* orthorhombic Hf3ZrO8 in Cmmm, orthorhombic: PBEsol (remark: without LO-TO splitting) highest Γ-point phonon frequency 696 cm⁻¹
* NbMoTe4, sheet: r2SCAN density of states within about 0.2 eV of the Fermi energy 0.632 states/eV per atom
* tetragonal HfZrO4 in P-4m2, tetragonal, uniaxial strain ∥ [110]: -1.6%: PBE lowest zone-center optical phonon frequency (negative if imaginary) 65.64 cm⁻¹, mean electronic dielectric constant ε∞ 5.250, long-wavelength refractive index n∞ averaged over polarisation directions 2.291
* orthorhombic Ba2BiNbO6 in Pmm2, orthorhombic: PBEsol volume 17.4 Å^3/atom
* AgLiTa2O6 in R3: PBEsol calculated VBM–CBM gap 2.16 eV
* orthorhombic InAuO in Cmme, orthorhombic, 12 GPa: PBEsol (remark: doubtful: it relaxed to a cell whose proportions differ from the given one's by over 8%) volume 16.3 Å^3/atom
* orthorhombic SiSe2: PBEsol+D3 (remark: doubtful: it relaxed to a cell whose proportions differ from the given one's by over 8%) electron effective mass 0.48 m0
* trigonal VNb2CN2 in P-3m1, trigonal: MACE-MPA-0 (machine-learned potential) heat of formation -0.83 eV atom⁻¹
* YSc2In2N5 in R3m: HSEsol calculated VBM–CBM gap 2.25 eV
* bcc Fe in Im-3m, cubic: PBE elastic constant C12 151.8 GPa, elastic constant C44 102.2 GPa, largest atomic spin magnetic moment 2.248 Bohr magnetons, Poisson's ratio (Voigt–Reuss–Hill average) 0.310, longitudinal wave velocity of the polycrystalline aggregate 6.159 km s⁻¹, transverse sound velocity vt of the polycrystalline aggregate 3.230 km s⁻¹; vs measured: C12 141 GPa (α, single crystal), C44 117 GPa (bcc), ordered moment 2.22 μB (bcc, for Fe, polarised neutron diffraction), Poisson's ratio 0.293 (293 K, soft), longitudinal speed of sound 6 km/s (polycrystal, Armco iron, commercial purity), transverse speed of sound 3224 m/s, or 3.224 km/s (293 K)
* CdP2 in Pna21: r2SCAN volume 23.3 Å^3/atom; vs measured: volume 23.07 Å³/atom (diffraction)
* Sn3Pb4Si3 in Cm: r2SCAN+rVV10 (remark: doubtful: it includes the strain energy of another functional's geometry) heat of formation 0.25 eV atom⁻¹
* zincblende SiGe, shear strain of +1.12% between the [110] and [001] directions: HSE06@PBE calculated VBM–CBM gap 1.03 eV; vs measured: Si0.5Ge0.5 (alloy, amorphous): optical gap 1.45 eV (film, hydrogenated a-Si,Ge:H, about 50 at.% Ge, glow discharge, Tauc plot)
* NiAs-type MoN in P63/mmc, hexagonal, (0001)-plane biaxial strain: -0.5%: PBEsol volume 9.7 Å^3/atom; vs measured: unstrained MoN (P63mc): volume 10.01 Å³/atom (diffraction)
* trigonal Ge3Sn in P3m1, trigonal: PBE density of states within about 0.2 eV of the Fermi energy 0.083 states/eV per atom
* hexagonal CoSn in P63/mmc, hexagonal: optB88-vdW DOS at the Fermi level 0.789 states/eV per atom, average Fermi velocity 4.459 10⁵ m/s, DOS spin polarization near EF -35.87 %, largest atomic spin magnetic moment 0.814 Bohr magnetons
* hexagonal Ti3Pt3GeSi2 in P-62m, hexagonal, +2% biaxial (0001) strain at constant perpendicular cell length: PBEsol calculated VBM–CBM gap 0.00 eV
* monoclinic TiSiO4 in P21, monoclinic, keeping the GeSiO4 lattice: LDA calculated VBM–CBM gap 4.00 eV
* trigonal SnGe9Si6 in P3m1, trigonal, uniaxial strain ∥ [0001]: +0.5%: GFN1-xTB (tight binding) ΔE vs. the undeformed cell 0.230 meV/atom, σ_uniaxial (tensile > 0) 0.610 GPa
* tetragonal LuPb2AsO6 in P4/mmm, tetragonal: r2SCAN (remark: doubtful: it includes the strain energy of another functional's geometry) heat of formation -1.75 eV atom⁻¹
* monoclinic Ti2IrPtSi4 in Pm, monoclinic, (100)-plane biaxial strain: -1.5%: SCAN density of states within about 0.2 eV of the Fermi energy 0.398 states/eV per atom, ΔE vs. the undeformed cell 6.405 meV/atom, half-trace of the in-plane stress tensor (compression negative) -4.766 GPa
* CrNbSe4, sheet, +1.2% biaxial strain in its plane: HSE06 largest atomic spin magnetic moment 3.031 Bohr magnetons
* cubic Mg3CdTe4 in P-43m, cubic, shear strain of +1.12% between the [001] and [110] directions: PBE ΔE vs. the undeformed cell 0.237 meV/atom, stress in shear 0.197 GPa
* stannite-type Cu2ZnGeS4: CHGNet 0.3.0 (machine-learned potential) bulk modulus K 68 GPa
* NdMnGa4 in Cmcm: PBE heat of formation -0.37 eV atom⁻¹
* BC2N in P2221: GW (G0W0 from PBE) calculated VBM–CBM gap 3.56 eV; vs measured: BC2N (phase not stated): band gap 2.1 eV (indirect, high-resolution EELS)
* tetragonal InNaO in P4/mmm, tetragonal: PBE density of states within about 0.2 eV of the Fermi energy 0.220 states/eV per atom, average Fermi velocity 5.291 10⁵ m/s, G_VRH 33.62 GPa, polycrystalline Young's modulus (Hill) 80.43 GPa, elastic constant C11 67.14 GPa, elastic constant C12 15.59 GPa
* tetragonal Sr2BiVO6 in I4mm, tetragonal: r2SCAN largest atomic spin magnetic moment 0.000 Bohr magnetons
* tetragonal InGaTe2 in P4/mmm, tetragonal: PET-MAD-S 1.6 (machine-learned potential) elastic constant C44 17.80 GPa
* Mo3S4Se2 in P-3m1: LDA calculated VBM–CBM gap 0.00 eV
* monoclinic SrV2GeO6 in Cc, monoclinic: PBE+U largest atomic spin magnetic moment 1.950 Bohr magnetons
* trigonal TaSiC2 in P3m1, trigonal, (0001)-plane biaxial strain: +2%: PBEsol ε⊥ (normal to the (0001) plane) -1.542 %